First-principles data

With GFN1-xTB (tight binding), we obtain for stage-2 lithiated graphite (LiC12) (uniaxial [1-100] strain of +1.2%) a volume of 8.6 Å³ per atom.
Calculations on InAlAsSb [P3m1] (uniaxial [11-20] strain of -0.5%) with PBEsol yield a ⟨ε⊥⟩ of 0.135 %.
Calculations on an atomically thin sheet of ordered W0.5Mo0.5Se2 with PBEsol yield a CBM depth below vacuum of 5.08 eV.
With WC, we obtain for Hf2Nb [P-3m1] a DOS within ~0.2 eV of EF of 0.997 states/eV per atom.
With GFN1-xTB (tight binding), we obtain for ordered GaSb0.25As0.75 [P-43m] a bulk modulus B0 of 57 GPa.
With PBEsol, we obtain for ZrSn2N4 [R3m] a hole effective mass (harmonic mean over directions) of 1.229 m₀, a G_VRH of 82.46 GPa, an E_VRH of 215.6 GPa, an elastic stiffness constant C11 of 314.8 GPa and an elastic stiffness constant C12 of 132.7 GPa.
With LDA, we obtain for Ti3Mn [Pm-3m] a DOS within ~0.2 eV of EF of 1.764 states/eV per atom, an avg. Fermi velocity vF of 2.832 10⁵ m/s, a spin polarization ratio near the Fermi energy of -1.82 % and a maximum local spin moment of 1.536 Bohr magnetons.
With r²SCAN, we obtain for MgPb [Pmma] ((001) plane strained biaxially by -1.5%) (remark: doubtful) a DOS within ~0.2 eV of EF of 0.378 states/eV per atom.
Calculations on ordered Sn2.5Ge0.5C2 [R3m] with rev-vdW-DF2 yield a volume of 18.4 Å³ per atom.
Calculations on Ba2Sc4HfZrO12 [Pm] (at 16 GPa) with PBEsol yield a volume of 11.6 Å³ per atom.
With PET-OMat-S (machine-learned potential), we obtain for Zr2NbC [P63/mmc] (remark: without LO-TO splitting) a highest phonon wavenumber at q = 0 (without LO–TO splitting) of 542 cm⁻¹.
Calculations on aluminium nitride [P63/mmc] (uniaxial [11-20] strain of +1.5%) with PBE (remark: without LO-TO splitting) yield a highest phonon wavenumber at q = 0 (without LO–TO splitting) of 772 cm⁻¹. As measured, AlN (F-43m) has a highest zone-centre phonon of 646 cm⁻¹ (film, infrared spectroscopic ellipsometry).